At the r2SCAN-L level, CdCl2-type NiCl2 (R-3m) shows a theoretical band gap of 1.79 eV. Experiment gives it a band gap of 4.7 eV. According to PBE0, natalyite (NaVSi$_2$O$_6$) has a local spin moment on V of 1.52 μB. At the r2SCAN+rVV10 level, hedenbergite (CaFeSi$_2$O$_6$) shows a local spin moment on Fe of 3.43 μB. According to r2SCAN+rVV10, defect chalcopyrite HgIn2Te4 (I-4) has a formation enthalpy of -0.38 eV/atom. At the revTPSS level, CdSiO3 (P21/c) shows a lattice constant a of 7.026 Å, a b lattice parameter of 7.311 Å, a c-axis lattice parameter of 15.123 Å and a β of 95.10 degrees. Measurements on it find a = 6.946, b = 7.256, c = 15.07 Å (on the paper's own axes). At the r2SCAN+D3 level, trigonal iron(II) iodide (P-3m1) (remark: D3 may have made this false) shows a theoretical E$_g$^dir of 0.86 eV. At the DFT (PBE) level, hexagonal Ce$_7$Ni$_3$ (P6$_3$mc) shows a compression modulus of 51 GPa. As measured, it has a bulk modulus of 24.6 GPa (at room temperature, by x-ray diffraction under pressure, on a powder). At the LAK level, gallium antimonide (remark: without LO-TO splitting) shows a top zone-centre optical mode of 215 cm-1. In the lab, it shows a highest zone-centre phonon of 226 cm⁻¹ (by Raman scattering, on a bulk sample). At the vdW-DF3-opt2 level, tetragonal Na$_2$ZnGe$_2$Se$_6$ (I4/mcm) shows a lattice constant a of 7.746 Å and a c-axis lattice parameter of 18.817 Å. Experimentally, it has a = 7.757, c = 18.734 Å (293 K, diffraction). According to revPBE, ilmenite-type nickel titanate has a lattice constant a of 5.090 Å and a c-axis lattice parameter of 13.977 Å. In experiments on NiTiO3 (R-3), a = 5.044, c = 13.819 Å (ilmenite). According to rev-vdW-DF2, BaV2O5(SeO3) (Pnma) has a lattice constant a of 13.918 Å, a b lattice parameter of 5.399 Å and a c-axis lattice parameter of 8.996 Å. Experiment gives it a = 13.929, b = 5.379, c = 8.985 Å (296 K, diffraction, on the paper's own axes). According to MS2, cubic barium fluoride has a lattice constant a of 6.186 Å. As measured, BaF2 (Fm-3m) has a = 6.187 Å (fluorite type). At the vdW-DF-cx level, chromium germanium carbide MAX phase shows a lattice constant a of 2.918 Å and a c-axis lattice parameter of 11.879 Å. Measurements on Cr2GeC (P63/mmc) find a = 2.95 Å (powder, X-ray diffraction). According to DFT-LDA, cubic chromium monosilicide (P2$_1$3) has a net magnetization of 0.00 μB per atom. According to DFT (PBEsol), L12 FePd$_3$ has a net magnetization of 1.07 μB per atom. In experiments on it, the saturation moment per atom is 1 μB (Cu3Au type, approximate value). According to revTPSS, monoclinic KAsSe$_2$ (Cc) has a formation enthalpy of -0.65 eV/atom.